Calculated properties

| formula | space group | system | theory | remark | result | observed |
|---|---|---|---|---|---|---|
| ordered In0.5Ga0.5Se0.5Te0.5 | #156 | ultrathin sheet, 4 ML | LDA | - | calculated minimum direct band gap 0.276 eV | - |
| (100)-oriented GeSiSn surface | #44 | hydrogen-terminated film, 6.2 Å thick | PBE | - | ionization potential (IP) 4.6 eV | - |
| Ga3AlN4 | Pm | - | PBEsol | - | calculated largest energy gap near the Fermi level 2.365 eV; calculated energy gap between occupied and unoccupied states 2.365 eV | Al0.25Ga0.75N (alloy, amorphous): optical gap 4.1 eV (film, from transmission cutoff near 300 nm, UV-visible transmission) |
| tin(IV) sulfide (SnS2) | #227 | - | HSE06@PBE | - | calculated energy band gap 1.9 eV | SnS2 (P-3m1): band gap 2.2 eV (298 K, direct) |
| In4GaP2As3 | Imm2 | (100) surface, 6.4 Å film | PBE+D3 | - | conduction band minimum below the vacuum level 4.5 eV | - |
| Al2Mg | #227 | neutral Al vacancy, supercell size: 48 atoms | PBE | - | DOS within ~0.4 eV of EF 0.417 states/eV per atom | - |
| ordered InP0.25As0.5Sb0.25 | #160 | neutral As vacancy (site 2 of 2), relative to the pure elements, supercell of 32 atoms | SevenNet-0 (machine-learned potential) | - | E_f 1.5 eV | - |
| CaN2 | I4/mmm | (100) surface, 8.9 Å film | PBEsol | - | DOS within ~0.2 eV of EF 0.561 states/eV per atom | - |
| TiMo | Cmmm | (010) surface, 4.6 Å film | LDA | - | DOS within ~0.2 eV of EF 1.113 states/eV per atom | - |
| (0001)-oriented α-quartz germanium oxide surface | #154 | 5.8 Å thin film | rev-vdW-DF2 | - | surface energy per unit area 1.7 J m⁻² | - |
| (001)-oriented rutile vanadium(IV) oxide surface | #136 | 7.1 Å thin film | optB86b-vdW+U | doubtful: it includes the strain energy of another functional's geometry | surface energy per unit area 1.6 J m⁻² | - |
| ordered Cd0.5Zn0.5Te0.5Se0.5 | #25 | - | PBE | - | E_mix (ref. CdZnTe2 and CdZnSe2, both P-4m2) 16.96 meV per atom | - |
| AgCu3Mg2 | #166 | neutral Cu-on-Ag antisite, supercell size: 24 atoms | LDA | - | average outward movement of the atoms coordinating the defect site -0.081 Å; maximum change in position of a host atom 0.093 Å | - |
| (100)-oriented MgO2Sn surface | #129 | 6.2 Å thin film | PBE | - | conduction band minimum below the vacuum level 3.6 eV | - |
| Ag2O6SbTa | #148 | - | PBEsol | doubtful: it includes the strain energy of another functional's geometry | E_mix (ref. AgTaO3 and AgSbO3, both R-3c) -7.176 meV per atom | - |
| monoclinic HfO2 | P21/c | - | HSE06@PBE | - | calculated minimum direct band gap 5.931 eV | smallest direct gap 5.61 eV (monoclinic, powder, 300 K, diffuse reflectance) |